formula & symmetry & system & theory & remark & result & lab value \\
\hline
triclinic CaGe2O5 & - & +2% biaxial strain in the (100) plane & PBEsol & - & average in-plane stress (tensile positive) 5.384 GPa & - \\
Al3P2Sb & P3m1 & - & HSE06 & - & calculated band-gap energy 0.9 eV & - \\
Cu3AsS2Se2 & C2 & - & LDA & - & N(E) within ~0.2 eV of EF 0.221 states/eV per atom & - \\
CsVS2 & C2/c & -3% uniaxial strain along [010] & PBEsol & - & V/N 28 Å³ per atom & - \\
Lu3C2 & P-3m1 & - & LDA & - & V/N 18 Å³ per atom & - \\
orthorhombic GeS & Pnma & - & r²SCAN+rVV10 & without LO-TO splitting & top zone-centre optical mode 338 cm^-1 & - \\
dinickel orthosilicate spinel & - & +0.8% biaxial strain in the (110) plane & Hartree-Fock & without LO-TO splitting & top zone-centre optical mode 898 cm^-1 & unstrained Ni2SiO4 (Fd-3m): highest zone-centre phonon = 848 cm⁻¹ (Raman) \\
AgCuAl2S2Te2 & C2 & - & PBEsol & - & calculated band-gap energy 0.8 eV & - \\
zincblende zinc monoxide & - & - & PET-OMAD-S (machine-learned potential) & without LO-TO splitting & top zone-centre optical mode 380 cm^-1 & ZnO (P63mc): highest zone-centre phonon = 552 cm⁻¹ (the silent B1 mode, at 10 K, by inelastic neutron scattering, on a single crystal) \\
ordered In0.2Ga0.6Al0.2As0.4Sb0.6 & Cm & at 6 GPa & CAM-B3LYP & doubtful: the k-points may have missed a band edge, or a crossing of bands & calculated band-gap energy 4.1 eV & - \\
GaGeP & P3m1 & - & r2SCAN & - & V/N 21 Å³ per atom & - \\
NaSrP & R-3m & - & SOGGA & - & V/N 29 Å³ per atom & - \\